r2SCAN predicts that LaZn2Al2 (I4/mmm) has a volume of 20 Å³/atom. When it is measured, the volume is 20.29 Å³/atom (diffraction).

r2SCAN predicts that ilmenite-type ZnSnO3 has a magnetic moment of 0.0 μB/atom.

anisotropic Eliashberg theory in PBEsol gives Lu2RuIn (P4/mmm, #123) a superconducting temperature by anisotropic Eliashberg theory of 0.0 K.

PBEsol gives LaB2 (P6/mmm, #191) a density of 6.68 g/cm³ and a states at Fermi level of 0.63 per eV per atom.

r2SCAN, from the optical spectrum gives BaZn2Sn2 (P4/nmm, #129) a plasma energy of the free electrons of 4.65 eV.

r2SCAN predicts that Ir3PtBe4 (Im-3m, #229) has a volume of 11 Å³/atom.

r2SCAN+rVV10 predicts that Ag3CuBr4 (P-43m, #215) has a magnetic moment of 0.0 μB/atom.

PBEsol gives Pb3Zn4S4 (P3m1, #156) (wavelength: 555, thickness: 200) a yellowness b* of 3, a chroma C* of 3, a share of sunlight that a flat surface absorbs of 48 %, a transmittance of daylight through a film 200 nm thick of 0.0 %, a width of the hyperbolic range of photon energy of 0.23 eV and a contrast of the reflectance between polarisations at 555 nm of 18 points.

r2SCAN+rVV10 predicts that Ba2S3 (I41md) has a volume of 28 Å³/atom.

PBE predicts that TaNi4 (I4/m, #87) has a volume of 12 Å³/atom.

r2SCAN predicts that LiBiSb2 (P-3m1, #164) has a volume of 27 Å³/atom.

r2SCAN predicts that NbVO5 (Cc, #9) has an electronic permittivity of 4.76, a lowest optical vibration at Γ of 67 cm⁻¹, a highest vibration at Γ, with the longitudinal shift of 1012 cm⁻¹ and a mean frequency of the polar vibrations of 213 cm⁻¹.